Formula; Space group; System; Theory; Remark; Result; lab value
LuPd5Al2; I4/mmm, no. 139; on the lattice of NpPd5Al2; GGA-PBEsol; -; density of states within about 0.2 eV of the Fermi energy 0.271 states/eV per atom; -
Lu2AsTe; P-6m2; -; r2SCAN+SOC; doubtful: it includes the strain energy of another functional's geometry; formation energy per atom -1.49 eV atom⁻¹; -
Ir3NiCu2; P4mm, no. 99; -; BEEF-vdW; -; density of states within about 0.2 eV of the Fermi energy 1.045 states/eV per atom; -
Pd6SbTe2; I4mm, no. 107; -1% biaxial strain in the (001) plane; GGA-PBEsol; -; "density of states within about 0.2 eV of the Fermi energy 0.627 states/eV per atom; energy difference ΔE with respect to the unstrained lattice 1.362 meV per atom; average in-plane stress (tensile positive) -0.914 GPa"; -
SiO2; P21/c; -; SG4; -; "orientationally averaged electronic relative permittivity εr,∞ 2.444; directionally averaged long-wavelength refractive index 1.563"; SiO2 (amorphous): electronic permittivity 2.15 (high-frequency dielectric constant), refractive index 1.458 (fibre core)
LiTiRhGe; F-43m, no. 216; on the lattice of LiHfRhGe; r²SCAN; -; "C44 84.59 GPa; νH 0.265; polycrystalline longitudinal sound velocity 5.231 km/s; transverse acoustic velocity vT in polycrystalline form 2.957 km/s; Debye temperature derived from elastic moduli 397.8 K"; -
TaNbWMo; P4_222, no. 93; -; HSE06; -; density of states within about 0.4 eV of the Fermi energy 0.636 states/eV per atom; -
KTlMnSnI6; R3, no. 146; on the lattice of TlAgMnSnI6; LDA; -; net magnetization 0.50 Bohr magnetons per atom; -
SrZrSb2; R-3m; -; r²SCAN; -; V/N 30.5 Å³/atom; -
Pt5Ni; P4/mmm, no. 123; spins ferromagnetic; GGA-PBEsol; -; V/N 14.3 Å³/atom; -
Nb4Mo2Si3Ge; Imma, no. 74; -; GGA-PBEsol; -; formation energy per atom -0.55 eV atom⁻¹; -
Ag6GeSO8; I4_1/amd, no. 141; -; MS-PBEl; -; calculated electronic band gap 0.00 eV; -
Ca2VInAl2S8; P-42m, no. 111; -; r²SCAN; doubtful; electron effective mass m* 1.39 mₑ; -
Zn4HgSeTe4; I4mm; -; r2SCAN+rVV10; -; formation energy per atom -0.26 eV atom⁻¹; -
Ca2FeO3Cl; P4/nmm; -; rev-vdW-DF2; -; calculated electronic band gap 0.00 eV; optical gap 2.19 eV (from a direct-gap Tauc fit, at an unstated temperature, by optical absorption)
WTiS4; P-6m2, no. 187; -; r2SCAN+D3(BJ); -; incompressibility 56 GPa; -
Fe2Si8As3P5; P1, no. 1; P1 order with 42% unlike pairs; MS0; doubtful: it includes the strain energy of another functional's geometry; formation energy per atom -0.18 eV atom⁻¹; -
CaS2C2O6F6; R-3, no. 148; -2.4% biaxial strain in the (0001) plane; PET-OMat-S+D3(BJ) (machine-learned potential); -; "energy difference ΔE with respect to the unstrained lattice 0.595 meV per atom; average in-plane stress (tensile positive) -0.347 GPa"; -
NaAlS2; P-3m1; -; r²SCAN; -; "C33 123.7 GPa; C44 31.13 GPa; νH 0.238; polycrystalline longitudinal sound velocity 6.792 km/s; transverse acoustic velocity vT in polycrystalline form 3.984 km/s; Debye temperature derived from elastic moduli 501.6 K"; -
Rb2FeSe2O6; R-3m; -; PBEsol+DMFT; -; "long-time d-shell moment in the paramagnet (maximum over sites) 3.865 μB; largest instantaneous d-shell moment m_inst 3.885 μB"; -
SnSi5; P-3m1, no. 164; -; PET-OMAD-S (machine-learned potential); -; V/N 21.9 Å³/atom; -
CdRhF6; R-3, no. 148; -; vdW-DF-C09; -; V/N 12.6 Å³/atom; -
BaSrCa4P2Sb2; I4mm, no. 107; -; AK13; -; calculated minimum direct band gap 2.815 eV; -
Ba2IrNiZn6; R-3m, no. 166; +1% uniaxial strain along [1-100]; r²SCAN; -; calculated electronic band gap 0.00 eV; -
Co2Pd5Cu; I4/mmm, no. 139; -; r²SCAN; -; net magnetization 0.69 Bohr magnetons per atom; -
BeNi2Si; P4/mmm, no. 123; -; GGA-PBEsol; without LO-TO splitting; highest phonon wavenumber at q = 0 (without LO–TO splitting) 459 cm-1; -
Ti2Co4InAl; P4/mmm, no. 123; -; r²SCAN; doubtful; "volumetric mass density 7.469 g/cc; average distance from each atom to its closest neighbor 2.551 angstrom; unit cell dimension a 4.176 angstrom; c 6.033 angstrom; average distance from the In site to its 8 nearest neighbors 2.628 angstrom"; -
RuPt2AgAl4; Pmmm, no. 47; -; HSE06; -; density of states within about 0.2 eV of the Fermi energy 0.243 states/eV per atom; -
AgCN; R3m, no. 160; -; rev-vdW-DF2; -; electron effective mass m* 0.62 mₑ; -
Sc2CF2; P-3m1; -; rVV10; doubtful; directional harmonic mean hole mass ⟨1/mh*⟩⁻¹ 1.079 mₑ; -
Zr4Pt4SnGeSi2; Pm, no. 6; +2.4% uniaxial strain along [001], other dimensions held; HSE06; doubtful; electron effective mass m* 0.91 mₑ; -
CaAg2S2; P-3m1, no. 164; -; LDA; -; "threshold energy for strong absorption (10 per micrometer) 2.506 eV; spectral reflectance at 589 nm 25.33 %; RI at 589 nm 2.974; imaginary refractive index (589 nm) 0.373; RI at 193 nm 1.944; imaginary refractive index (193 nm) 1.776"; -